Q: What does r²SCAN+DMFT at 600 K with no U on the anions, paramagnetic give for the bismuth rhenium oxide BiReO4 (No. 63)?
A: The lowest plasmon energy ħω_p from DMFT (highest-conductivity or averaged polarization) is 1.93 eV.

Task: estimate the r²SCAN+rVV10 result for the (101) surface of Ag2HgGeTeSe3 (P1) (remark: may be polar).
Answer: γ_surf 0.42 J m-2

Task: estimate the DFT-r2SCAN result for PtSeO4 (P42/m).
Answer: B0 32 GPa

Measurements on Sc2SiO5 (C2/c) find a density of 3.49 g/cm³.
Task: estimate the r²SCANh result for X2-Sc2SiO5.
Answer: theoretical Eg^dir 6.08 eV, mass density 3.53 g/cm3 and formation energy with respect to competing phases 16 meV/atom

Task: estimate the r²SCAN+rVV10 result for the indium gallium arsenide InGa2As3 (No. 9).
Answer: shear modulus μ 40 GPa and modulus of elasticity 100 GPa

Task: estimate the ensemble Monte Carlo (on r²SCAN's valleys corrected by HSE06) result for Cd2GeS4 (No. 82) (bands: hse06, direction: fastest, kelvin: 300, field: 20, length: 50).
Answer: average electron transit velocity for the first 50 nm traveled in a 20 kV/cm field 0.46 10⁷ cm/s and MC-simulated electron mobility μn along the applied field 290 cm2/V·s

Task: estimate the DFT-HSE06 result for the thallium niobium chloride Tl2Nb3Cl9 (No. 12).
Answer: theoretical bandgap 1.48 eV

Q: What does TASK give for fergusonite YNbO4?
A: The TASK-calculated energy separation between the lowest direct gap and the fundamental gap is 0.21 eV.

Q: What does DFT-r2SCAN give for TbHTe (P-6m2)?
A: The EPC constant λ at a p-type doping level of 0.05 holes/atom (r2SCAN) is 0.448, the Allen–Dynes log-average phonon frequency (0.05 holes/atom, r2SCAN) is 17.2 meV, the Tc (anisotropic, r2SCAN, 0.05 holes/atom) is 0.9 K and the r2SCAN Tc for p-type doping of 0.05 holes per atom is 1.2 K.

Q: What does DFT-r2SCAN give for LaTiO2N (No. 24)?
A: The r2SCAN electronic dielectric constant is 7.71.

Task: estimate the DFT-r2SCAN result for the silver mercury fluoride AgHgF6 (No. 2).
Answer: shear modulus μ 9 GPa and modulus of elasticity 23 GPa

Task: estimate the DFT-r2SCAN result for the yttrium iridium oxide Y6Ir2O (No. 14).
Answer: cell volume per atom 23.6 Å3/atom

In the lab, CdS (F-43m) shows a volume of 24.81 Å³/atom (diffraction).
Q: What does r²SCAN+rVV10 give for hawleyite (CdS)?
A: The cell volume per atom is 25.0 Å3/atom.

Q: What does DFT-r2SCAN give for As2Se5 (No. 43)?
A: The theoretical bandgap is 1.90 eV.

Q: What does DFT-r2SCAN give for chalcopyrite ZnGeAs2?
A: The r2SCAN electronic dielectric constant is 13.30.

Task: estimate the r²SCAN+rVV10 result for ordered ZnSe0.8S0.2 (No. 82).
Answer: cell volume per atom 21.8 Å3/atom